First-principles data

At the r²SCAN level, MnZn6Ga (Amm2, #38) shows a largest spin moment within a sphere of 3.64 μB.
At the r²SCAN level, EuIr4B4 (P42/n, #86) shows a largest spin moment within a sphere of 6.62 μB.
According to r2SCAN+U, CeNi2F8 (C2/m, #12) has a largest spin moment within a sphere of 1.77 μB.
At the r2SCAN+U level, Na4Ni(P2O7)F2 (Imma, #74) shows a largest spin moment within a sphere of 1.72 μB, a mean spin splitting in the top 1 eV of filled states of 0.009 eV, a mean spin splitting in the bottom 1 eV of empty states of 0.005 eV and a best other order less best altermagnet of 0.0 meV per magnetic atom.
At the r²SCAN level, SnIrO4 (Cmmm, #65) shows a largest spin moment within a sphere of 0.42 μB.
According to r2SCAN+U, tapiolite FeTa2O6 has a largest spin moment within a sphere of 3.49 μB and a best other order less best altermagnet of -4.1 meV per magnetic atom. As measured, it has an ordered moment of 4.08 μB (for Fe).
According to r²SCAN, Hf2Mn (C2/m, #12) has a largest spin moment within a sphere of 3.53 μB.
According to r²SCAN, YFeIn4 (Cmcm, #63) has a largest spin moment within a sphere of 2.52 μB.
At the r²SCAN level, Cr3Rh4Ga (I4/mmm) shows a largest spin moment within a sphere of 2.92 μB.
According to r²SCAN, LaMnCuP2 (I-4m2) has a largest spin moment within a sphere of 3.45 μB.
According to r2SCAN+U, Bi2NiSnO6 (P21/c, #14) has a largest spin moment within a sphere of 1.71 μB, a mean spin splitting in the top 1 eV of filled states of 0.037 eV, a mean spin splitting in the bottom 1 eV of empty states of 0.058 eV and a best other order less best altermagnet of 0.1 meV per magnetic atom.
According to r²SCAN, Sr2PtN2 (I4/mmm, #139) has a largest spin moment within a sphere of 0.52 μB.
At the r2SCAN+U level, KMnF3 (I4/mcm, #140) shows a largest spin moment within a sphere of 4.24 μB, a mean spin splitting in the top 1 eV of filled states of 0.001 eV, a mean spin splitting in the bottom 1 eV of empty states of 0.002 eV and a best other order less best altermagnet of 9.3 meV per magnetic atom. Experimentally, KMnF3 (Pnma) has an ordered moment of 4.8 μB (for Mn, 10 K, neutron powder diffraction).
According to r²SCAN, Ca2MnPt2 (Immm, #71) has a largest spin moment within a sphere of 4.08 μB.
According to r²SCAN, BaRhNbO6 (C2, #5) has a largest spin moment within a sphere of 0.86 μB.
According to r²SCAN, MoFeAl2 (P4/mmm, #123) has a largest spin moment within a sphere of 2.25 μB.
At the r²SCAN level, CrPd14Al (P4/mmm) shows a largest spin moment within a sphere of 3.27 μB.
At the r²SCAN level, Cu3O2(BO3) (P21/c, #14) shows a largest spin moment within a sphere of 0.74 μB, a mean spin splitting in the top 1 eV of filled states of 0.018 eV, a mean spin splitting in the bottom 1 eV of empty states of 0.020 eV and a best other order less best altermagnet of 0.9 meV per magnetic atom.
At the r2SCAN+U level, BaCoP2O7 (P21/c, #14) shows a largest spin moment within a sphere of 2.60 μB and a best other order less best altermagnet of -0.2 meV per magnetic atom.
According to r²SCAN, SrTe2F11 (Ibam, #72) has a largest spin moment within a sphere of 0.27 μB and a best other order less best altermagnet of -1.0 meV per magnetic atom.
According to r²SCAN, Ti2CoPt2CuZn2 (P-4m2) has a largest spin moment within a sphere of 1.67 μB.
According to r2SCAN+U, K2SrU2O7 (I4/mmm, #139) has a largest spin moment within a sphere of 0.85 μB.
According to r2SCAN+rVV10, Am2OCl8 (Immm, #71) has a largest spin moment within a sphere of 4.30 μB.
At the r²SCAN level, Zr2Co2In (Cmmm, #65) shows a largest spin moment within a sphere of 1.19 μB.
According to r2SCAN+rVV10, Ba2Ag2USe5 (C2/m, #12) has a largest spin moment within a sphere of 2.03 μB.
At the r²SCAN level, orthorhombic SrTcO3 shows a largest spin moment within a sphere of 1.49 μB, a mean spin splitting in the top 1 eV of filled states of 0.010 eV, a mean spin splitting in the bottom 1 eV of empty states of 0.008 eV and a best other order less best altermagnet of 43 meV per magnetic atom. As measured, it has an ordered moment of 2.13 μB (orthorhombic perovskite, for Tc, 4 K).
According to r²SCAN, Y4Rh (I4/m) has a largest spin moment within a sphere of 0.10 μB and a best other order less best altermagnet of -10 meV per magnetic atom.
According to r²SCAN, Cr5Rh6Ir (Immm, #71) has a largest spin moment within a sphere of 2.88 μB.
According to r2SCAN+U, MgCrBO4 (Pnma, #62) has a largest spin moment within a sphere of 2.41 μB, a mean spin splitting in the top 1 eV of filled states of 0.010 eV, a mean spin splitting in the bottom 1 eV of empty states of 0.012 eV and a best other order less best altermagnet of -0.7 meV per magnetic atom.
According to r²SCAN, Hf5Fe4Ru (P4/mmm, #123) has a largest spin moment within a sphere of 1.10 μB.
At the r2SCAN+U level, Ca2CoIrO6 (P-1, #2) shows a largest spin moment within a sphere of 2.57 μB.
At the r²SCAN level, Mn2RhN (R-3m) shows a largest spin moment within a sphere of 3.22 μB.